compound & space group & case & functional & remark & result & expt. \\
\hline
N5Ti3V2 & Immm & - & PET-MAD-S 1.6 (machine-learned potential) & - & V/N 9.2 Å^3/atom & - \\
Al2InN6Sc3 & C2 & -1% uniaxial strain along [001] & PBE0 & - & computed band gap E_g 3.20 eV & - \\
cobalt monoboride (CoB) & Pnma & - & r²SCAN & - & melting temperature 1876 K & melting point 1460 °C, or 1733 K (orthorhombic) \\
AsBInP & R3m & - & r²SCAN & - & density ρ 4.946 g/cm³; average nearest-neighbor distance 2.209 Å; lattice parameter a 3.731 Å; unit-cell parameter c 19.34 Å; mean P-site bond distance (CN = 3) 2.234 Å & - \\
rock-salt lead(II) telluride & - & +1.2% uniaxial strain along [001] & GGA-PBEsol & - & lowest zone-centre optic mode frequency (negative when imaginary) 24.17 cm⁻¹ & - \\
CdO3Zn2 & Cmc2_1 & -1% biaxial strain in the (001) plane & GGA-PBE & - & computed smallest direct gap 0.200 eV & - \\
BInNP & P3m1 & - & GGA-PBEsol & - & ΔH_f -0.20 eV/atom & - \\
α-trisilicon tetranitride & P31c & +2.4% uniaxial strain along [0001], other dimensions held & HSE06@PBE & - & computed smallest direct gap 6.238 eV & unstrained Si3N4 (P31c): optical gap 5.6 eV (powder, diffuse reflectance edge) \\
SnBiGaTe4 & - & sheet & GGA-PBE & doubtful & E_vac − E_F 4.72 eV & - \\
Al2O6PbSn & P4/mmm & - & MACE-MPA-0 (machine-learned potential) & - & ΔH_f -2.01 eV/atom & - \\
ordered WSe0.5Te1.5 & P3m1 & at 2 GPa & MACE-MPA-0+D3(BJ) (machine-learned potential) & - & V/N 22.6 Å^3/atom & - \\
ordered Sn0.5Ge2.5N4 & Pm & - & GGA-PBEsol & - & lattice parameter a 8.101 Å; b lattice parameter 3.137 Å; unit-cell parameter c 8.198 Å; density ρ 5.421 g/cm³; average nearest-neighbor distance 1.850 Å; lattice parameter β (conventional cell) 119.1 degrees & - \\
Ag3Ni3Sn2 & P-4m2 & - & GGA-PBE & - & density ρ 9.583 g/cm³; average nearest-neighbor distance 2.709 Å; lattice parameter a 4.316 Å; unit-cell parameter c 6.857 Å; mean Ag-site bond distance (CN = 12) 2.871 Å & - \\
MoN & P63/mmc & +0.8% biaxial strain in the (0001) plane & GGA-PBE & - & lattice strain perpendicular to the (0001) planes -0.431 % & - \\
Pb3Se2Te & C2/m & - & GFN1-xTB (tight binding) & - & V/N 27.3 Å^3/atom & - \\
m-hafnium dioxide & - & - & GGA-PBE & - & m_h* (harmonic average over directions) 2.481 m_e & - \\
titanium orthosilicate (TiSiO4) & P2 & - & B3LYP & - & computed smallest direct gap 5.964 eV & - \\
KSbO2S & P4mm & - & LAK & doubtful: it includes the strain energy of another functional's geometry & ΔH_f -1.35 eV/atom & - \\
WZ aluminium arsenide & - & - & TPSS & without LO-TO splitting & top zone-centre optical mode 355 cm⁻¹ & AlAs (zinc blende, F-43m): highest zone-centre phonon 363 cm⁻¹ (Raman) \\
Hf3S5Se & - & nanosheet & GGA-PBE & - & average nearest-neighbor distance 2.566 Å; thickness d from the bottommost to the topmost atom 3.095 Å; lattice parameter a 3.676 Å; b lattice parameter 19.06 Å; mean Hf-site bond distance (CN = 6) 2.580 Å & - \\
N3NbTaZr & Imm2 & - & LDA & - & ΔH_f -1.65 eV/atom & - \\
bismuth telluride chloride (BiTeCl) & - & nanosheet, -1.6% uniaxial strain along a shortest lattice vector & GGA-PBEsol & - & computed band gap E_g 1.75 eV & - \\
spinel MnFe2O4 & Fd-3m & - & optB86b-vdW+U & - & maximum local spin moment 4.372 μ_B & ordered moment 4.6 μB (spinel, for Mn, 4.2 K, tetrahedral A site, neutron diffraction) \\
thiospinel nickel cobalt sulphide & - & - & GGA-PBE & - & density of states within about 0.4 eV of the Fermi energy 0.531 states/eV per atom & - \\